Computed values

Formula; Symmetry; Case; Method; Average volume per atom [Å3/atom]; experiment
WMoO4; Cm; at 4 GPa; PBE+D3(BJ); 10.9; -
hcp ruthenium; -; -; EAM (force field); 13.6; volume 13.57 Å³/atom (diffraction)
chalcopyrite copper indium diselenide; -; -; PBEsol; 24.1; volume 24.29 Å³/atom (diffraction)
In2SbAs; P-4m2, tetragonal; -; PET-OMat-S (machine-learned potential); 33.0; -